monoclinic PdNb2Ta8 (C2/m), under uniaxial strain of +1.6% in the [010] direction by SevenNet-0 (machine-learned potential) -> volume 18.0 Å³/atom
orthorhombic Cd3Ti5 (Cmmm) by DFT-LDA -> volume 17.0 Å³/atom
orthorhombic Ni6CoFe (Cmcm), -0.5% equibiaxial strain in (010) by MEAM (force field) -> volume 11.1 Å³/atom
triclinic CuClI (P1), P1 ordering, 50% unlike pairs by GGA-PBEsol -> volume 26.2 Å³/atom
trigonal Ti3ZrSe6Te2 (P3m1) by rev-vdW-DF2 -> volume 23.7 Å³/atom
cubic Cu4PtNb (F-43m), +2.4% equibiaxial strain in (001) by r²SCAN -> volume 13.2 Å³/atom
LuMn6Se8 (Fm-3m), +2% uniaxial strain along [111] by GGA-PBEsol (remark: not the ground state) -> volume 28.1 Å³/atom
rhombohedral Pb3MgSe2Te2 (R3m) by GFN1-xTB (tight binding) -> volume 26.2 Å³/atom
tetragonal Pt9FeW2 (P4/mmm) by BEEF-vdW -> volume 15.6 Å³/atom
CrAu2 (Pnma) by GGA-PBEsol (remark: not the ground state) -> volume 16.3 Å³/atom
tetragonal CS2 (P4_2/mnm), at p = 2 GPa by CHGNet 0.3.0+D3(BJ) (machine-learned potential) -> volume 20.6 Å³/atom
tetragonal TaYGe (P4/nmm) by r2SCAN+rVV10 -> volume 20.9 Å³/atom
trigonal ReWS2Te2 (P-3m1) by rev-vdW-DF2 -> volume 21.0 Å³/atom
tetragonal AuCaAs (I4_1md) by PET-OMAD-S (machine-learned potential) -> volume 22.5 Å³/atom
tetragonal Bi3AlNi12 (P4/mmm) by SevenNet-0 (machine-learned potential) -> volume 13.3 Å³/atom
rock-salt TaC, under uniaxial strain of +0.8% in the [110] direction by r²SCAN -> volume 11.2 Å³/atom [experiment: unstrained TaC (Fm-3m): volume 11.04 Å³/atom (diffraction)]